First-principles data

Pd<sub>3</sub>IrPt<sub>2</sub>Ge<sub>3</sub> (palladium iridium platinum germanide) (Pm, #6), biaxially strained by +3% in the (010) plane / PET-OMat-S (machine-learned potential) / atomic volume 15.7 Å³ per atom
Ti2N2O (Cmc21) / SevenNet-0 (machine-learned potential) / formation energy from the elements -1.86 eV per atom
intermetallic CoCu<sub>2</sub> (I4/mmm, #139), biaxially strained by +2% in the (110) plane / WC / DOS near E<sub>F</sub> (about ±0.2 eV) 0.790 states/eV per atom / ⟨v<sub>F</sub>⟩ 3.594 10⁵ m/s / spin polarization ratio near the Fermi energy -59.73 % / largest local magnetic moment (spin contribution) 1.624 μB
PbBi<sub>2</sub>S<sub>2</sub>Te<sub>2</sub> (R-3m, #166) / DFT-LDA / elastic constant C<sub>44</sub> 35.70 GPa / Poisson's ratio (Voigt–Reuss–Hill average) 0.260
Al2PAs (R3m) / PET-OMat-S (machine-learned potential) (remark: without LO-TO splitting) / maximum zone-center phonon frequency (no LO-TO splitting) 434 cm^-1
AlN (aluminum nitride), biaxially strained by -1.6% in the (10-10) plane / DFT-LDA / direction-averaged optical dielectric constant 4.495 [measured: unstrained AlN (P63mc): electronic permittivity = 4.6]
La2TiGaO6 (P4/mmm), at 5 GPa / DFT (PBEsol) / magnetic moment per atom 0.07 μ_B/atom
TiSSe, sheet / DFT (PBE) / DOS near E<sub>F</sub> (about ±0.2 eV) 0.260 states/eV per atom
Fe (I4/mmm, #139), (001) plane strained biaxially by +2.4%, remaining dimensions unchanged / EAM (force field) (remark: doubtful) / ΔE vs. the undeformed cell 8.315 meV per atom / mean biaxial stress (tension positive) 4.414 GPa
Cd<sub>2</sub>HgS<sub>3</sub> (cadmium mercury sulfide) (P3m1, #156) / Stillinger-Weber (force field) / bulk elastic modulus 63 GPa
GaAlO3 (R32), +1% biaxial strain in the (0001) plane / HSE06@PBE / calculated energy gap 5.61 eV [measured: GaAlO3 (alloy, R-3c): band gap = 6.45 eV (film, XPS energy-loss onset)]
L10 PtZn (P4/mmm), +1% biaxial strain in the (001) plane / DFT (PBE) / atomic volume 14.6 Å³ per atom [measured: unstrained PtZn (P4/mmm): volume = 14.40 Å³/atom (diffraction)]
BiMn<sub>2</sub>InO<sub>6</sub> (bismuth manganese indium oxide) (R3, #146) / DFT (PBE) / formation energy from the elements -1.49 eV per atom
ordered K<sub>3</sub>Ta<sub>0.5</sub>Nb<sub>0.5</sub>Se<sub>8</sub> (C2, #5) / MACE-MPA-0 (machine-learned potential) / bulk elastic modulus 15 GPa
intermetallic Li<sub>3</sub>Cd (Fm-3m, #225), lattice fixed to that of Li<sub>3</sub>Au / DFT-LDA / calculated energy gap 0.00 eV
ordered YScAl<sub>0.5</sub>In<sub>0.5</sub>Sb<sub>3</sub> (P2/m, #10) / r2SCAN meta-GGA / atomic volume 27.4 Å³ per atom
Ca2Fe7AsP3 (Pmn21) / DFT (PBE) / atomic volume 14.4 Å³ per atom
BaLaFe<sub>2</sub>O<sub>6</sub> (barium lanthanum iron oxide) (R32, #155) / DFT (PBEsol) / calculated energy gap 0.00 eV
ordered Ba<sub>0.5</sub>Sr<sub>0.5</sub>RuO<sub>3</sub> (Fm-3m, #225) / vdW-DF-cx / magnetic moment per atom 0.29 μ_B/atom
SnSi<sub>2</sub>CGe<sub>2</sub> (P3m1, #156), at a pressure of 15 GPa / r2SCAN meta-GGA / atomic volume 17.1 Å³ per atom
CoNi<sub>3</sub>SiPb<sub>3</sub> (Pm, #6) / DFT (PBEsol) / DOS near E<sub>F</sub> (about ±0.2 eV) 0.498 states/eV per atom
ordered Mn<sub>3</sub>Al<sub>0.5</sub>In<sub>0.5</sub> (Pm-3, #200) / SevenNet-l3i5 (machine-learned potential) / formation energy from the elements 0.06 eV per atom
intermetallic Eu<sub>2</sub>PtAu (Fm-3m, #225) / DFT (PBEsol) / calculated energy gap 0.00 eV
SrNiO<sub>2</sub> (strontium nickel oxide) (Pnma, #62), lattice fixed to that of SrZnO<sub>2</sub> / DFT (PBEsol) / DOS near E<sub>F</sub> (about ±0.4 eV) 0.448 states/eV per atom / spin polarization ratio near the Fermi energy -57.58 % / largest local magnetic moment (spin contribution) 1.413 μB